Simulation summary

crystal; space group; case; functional; remark; result; expt.
Cu2HgSnTe4; No. 121; -; PBE0; -; "calculated width of the largest electronic gap close to EF 0.937 eV; calculated E_gap (HOMO-LUMO) 0.937 eV"; -
Sc3InO6; No. 148; Sc-site Y (Y(Sc)) (site 1 of 2), substitution level 1/12; MS2; -; "calculated width of the largest electronic gap close to EF 4.628 eV; calculated E_gap (HOMO-LUMO) 4.628 eV"; -
CdHgZn2Te4; No. 38; neutral Te interstitial (Te(i)), 32 atoms/cell; r2SCAN; -; "calculated width of the largest electronic gap close to EF 0.271 eV; calculated E_gap (HOMO-LUMO) 0.271 eV"; -
Y3Sc4InN8; No. 115; neutral Sc monovacancy (V(Sc)) (site 1 of 3), 32 atoms/cell; DD-RSH-CAM; -; "calculated width of the largest electronic gap close to EF 0.823 eV; calculated E_gap (HOMO-LUMO) 0.000 eV; total magnetic moment per cell 3 Bohr magnetons; maximum spin magnetic moment on a single atom 0.322 Bohr magnetons"; -
post-perovskite magnesium metagermanate; No. 63; -; mBJ; -; "calculated width of the largest electronic gap close to EF 4.780 eV; calculated E_gap (HOMO-LUMO) 4.780 eV"; MgGeO3 (Pbca): optical gap = 5.68 eV (polycrystal, 295 K, diffuse reflectance)
Al4PAs3; No. 6; neutral Al-on-P antisite defect (Al(P)), 32 atoms/cell; PBEsol; -; "calculated width of the largest electronic gap close to EF 0.822 eV; calculated E_gap (HOMO-LUMO) 0.000 eV"; -
CsBa2Nb3O10; P4/mmm; neutral Ba vacancy, 32-atom cell; DD-r2SCANH; -; "calculated width of the largest electronic gap close to EF 0.714 eV; calculated E_gap (HOMO-LUMO) 0.000 eV; total magnetic moment per cell 2 Bohr magnetons; maximum spin magnetic moment on a single atom 0.627 Bohr magnetons"; CsBa2Nb3O10 (P4/mmm): optical gap = 3.25 eV (with about 10% of Ba₃Nb₅O₁₅ in the sample, at an unstated temperature, by diffuse reflectance, on a powder)
6H-zinc sulfide; -; -; HSE12s; -; "calculated width of the largest electronic gap close to EF 3.474 eV; calculated E_gap (HOMO-LUMO) 3.474 eV"; band gap = 3.84 eV (6H)
stannite-type Cu2HgGeS4; -; Ge-site Te (Te(Ge)), substitution level 1/4; PBEsol; -; "calculated width of the largest electronic gap close to EF 0.274 eV; calculated E_gap (HOMO-LUMO) 0.274 eV"; undoped Cu2HgGeS4 (high-temperature orthorhombic, Pmn21): band gap = 1.6 eV
LiCa2NTe; No. 123; -; LC-ωPBE; -; "calculated width of the largest electronic gap close to EF 6.215 eV; calculated E_gap (HOMO-LUMO) 6.215 eV"; -
Pb7S5SeTe; No. 44; -; B3LYP; -; "calculated width of the largest electronic gap close to EF 1.168 eV; calculated E_gap (HOMO-LUMO) 1.168 eV"; -
Ga4Te3S; No. 164; -; r2SCAN+D3(BJ); -; "calculated width of the largest electronic gap close to EF 0.316 eV; calculated E_gap (HOMO-LUMO) 0.316 eV"; -
Cd2HgS3; No. 9; -; HSE06; -; "calculated width of the largest electronic gap close to EF 1.519 eV; calculated E_gap (HOMO-LUMO) 1.519 eV"; -
MnS (manganese sulfide); No. 119; Mn-site Cr (Cr(Mn)), substitution level 1/16; HSE06; doubtful; calculated width of the largest electronic gap close to EF 2.055 eV; -
Sc11Ti2Cu13O26; No. 1; two widely spaced dopants; r2SCAN0; doubtful; calculated width of the largest electronic gap close to EF 3.556 eV; -
B5PAs2Sb2; No. 44; neutral O in an interstitial position (O(i)), 50 atoms/cell; HSEsol+SOC; -; "calculated width of the largest electronic gap close to EF 1.008 eV; calculated E_gap (HOMO-LUMO) 1.008 eV"; -
SnS2; R-3m; -; r2SCAN; -; "calculated width of the largest electronic gap close to EF 1.704 eV; calculated E_gap (HOMO-LUMO) 1.704 eV"; SnS2 (P-3m1): band gap = 2.2 eV (n-type)
Rb2Na2ThO4; C2/m; Ca substituting for Na, 1 in 6; HSE06; -; "calculated width of the largest electronic gap close to EF 2.820 eV; calculated E_gap (HOMO-LUMO) 0.000 eV"; -
K3CoN6O12; No. 202; neutral K monovacancy (V(K)) (site 2 of 2), 44 atoms/cell; DSH; doubtful: the run may have ended in a false, metastable or unconverged electronic or spin state; "calculated width of the largest electronic gap close to EF 5.382 eV; calculated E_gap (HOMO-LUMO) 0.000 eV; maximum spin magnetic moment on a single atom 0.122 Bohr magnetons"; -
hexagonal mercuric oxide; -; Hg-site Ge (Ge(Hg)), substitution level 1/12; HSE06; -; "calculated width of the largest electronic gap close to EF 0.817 eV; calculated E_gap (HOMO-LUMO) 0.000 eV"; undoped HgO (montroydite, Pnma): band gap = 1.9 eV
Cu2Al2Se3Te; No. 5; -; LDA; -; "calculated width of the largest electronic gap close to EF 0.795 eV; calculated E_gap (HOMO-LUMO) 0.795 eV"; -
Na2Ga2GeSe6; No. 43; neutral Na monovacancy (V(Na)), 44 atoms/cell; DD-RSH-CAM; doubtful; calculated width of the largest electronic gap close to EF 1.805 eV; -
CsH6AsC2Se2; C2/c; -; evGW0@r2SCAN; -; "calculated width of the largest electronic gap close to EF 5.066 eV; calculated E_gap (HOMO-LUMO) 5.066 eV"; -
RuOsSe4; No. 10; neutral Os monovacancy (V(Os)), 24 atoms/cell; HSE06; -; "calculated width of the largest electronic gap close to EF 0.474 eV; calculated E_gap (HOMO-LUMO) 0.000 eV"; -